Computed values

formula; space group; system; theory; remark; result; experimental value
AlInCO (11-20); P3m1, trigonal; 3.5 Å film; MACE-MPA-0 (machine-learned potential); -; surface energy 0.51 J/m2; -
Li3N; P6/mmm; neutral N vacancy, 32-atom cell; DFT-HSE06; doubtful; "net spin moment of the cell 0.250 μB; largest spin moment on one atom 0.035 μB"; -
SnBiSbTe4; R3m, rhombohedral; -; DFT-PBE; doubtful: it includes the strain energy of another functional's geometry; formation energy -0.22 eV/atom; -
Si; -; neutral H interstitial, 32-atom cell, from the pure elements; AM05; doubtful: it includes the strain energy of another functional's geometry; formation energy 1.40 eV; -
Hf8Zr4Al3Ga; Fmm2; -; DFT-r2SCAN; -; mean distance from Ga to its 12 nearest neighbours 3.078 Å; -
HfCoNiSi2 (hafnium cobalt nickel silicide); C2/m, monoclinic; (010) slab, 7.4 Å film; DFT-r2SCAN; -; surface energy 2.59 J/m2; -
hexagonal CdTe (10-10); -; 11.9 Å film; WC; -; calculated band gap 1.28 eV; CdTe (P63mc): band gap = 1.47 eV (film, UV-Vis absorption)
Ga7AlP3As5; Pm, monoclinic; -; DFT-r2SCAN; doubtful: it includes the strain energy of another functional's geometry; formation energy -0.49 eV/atom; -
intermetallic AlCu (001); Pmmn, orthorhombic; 5.2 Å film; DFT-PBE; -; "mean distance to the nearest neighbour 2.562 Å; distance between the film's outermost nuclei 3.613 Å; shortest distance between two atoms 2.562 Å"; -
MgZnCdHgSe4; Pm; -; DFT (LDA); doubtful; hole mass (harmonic mean over directions) 0.553 m_e; -
Hf2S; P63/mmc; neutral N interstitial, 24-atom cell; DFT-PBE; -; density of states within about 0.4 eV of the Fermi level 0.391 states/eV per atom; -
intermetallic LiMg2Pt; R-3m, rhombohedral; under +2% of biaxial strain in the (111) plane; r²SCAN+rVV10; -; density of states within about 0.4 eV of the Fermi level 0.338 states/eV per atom; -
intermetallic La2Pd2Cd (101); P4/mbm, tetragonal; 5.3 Å film; DFT-PBEsol; -; work function 2.89 eV; -
1T-TiSe2; P-3m1, trigonal; sheet, 3 layers; DFT (LDA); -; density of states within about 0.2 eV of the Fermi level 0.296 states/eV per atom; -
ordered Sn0.5Ge0.25Si0.25; P-4m2, tetragonal; As on the Si site, 1 in 8; DFT-PBEsol; -; "lattice constant a 4.297 Å; lattice constant c 6.074 Å; mean distance from the doped site to its 4 nearest neighbours 2.705 Å; change in volume per atom 1.051 %"; -
C14 ZrAl2; P63/mmc; neutral Al vacancy (site 2 of 2), 36-atom cell, Al-rich; DFT-PBEsol; doubtful: the reference from which the result counts may be unsound; formation energy 2.15 eV; -
TaWS4 (tantalum tungsten sulfide); P-6m2, hexagonal; neutral vacancy on the S sublattice (next to 3 Ta), 24-atom cell, from the pure elements; PBE+D3(BJ); -; formation energy 3.15 eV; -
ReNCl4; I4; S substituting for N, 1 in 4; r²SCAN+rVV10; -; "lattice constant a 8.016 Å; lattice constant c 4.416 Å; mean distance from the doped site to its nearest neighbour 2.066 Å; change in volume per atom 5.493 %"; -
Ge4S2SeTe; -; sheet; r²SCAN+rVV10; doubtful; electron affinity 3.32 eV; -
HfTa4C5 (hafnium tantalum carbide); C2/m, monoclinic; (100) slab, 4.6 Å film; DFT-PBEsol; -; "mean distance to the nearest neighbour 2.043 Å; distance between the film's outermost nuclei 3.501 Å; shortest distance between two atoms 1.990 Å"; -
K8SnSi3O12; Pm, monoclinic; -; DFT-PBEsol; -; mean electron effective mass 0.49 m_e; -
Sn3STe2; P-3m1, trigonal; -; DFT-PBEsol; -; bulk modulus 51 GPa; -
rock-salt TaC; Fm-3m, cubic; -; BLYP; -; density of states within about 0.4 eV of the Fermi level 0.327 states/eV per atom; -
1T-HfS2; P-3m1, trigonal; -; MS2; -; calculated band gap 1.04 eV; band gap = 2.02 eV (300 K, transmittance and thermoreflectance)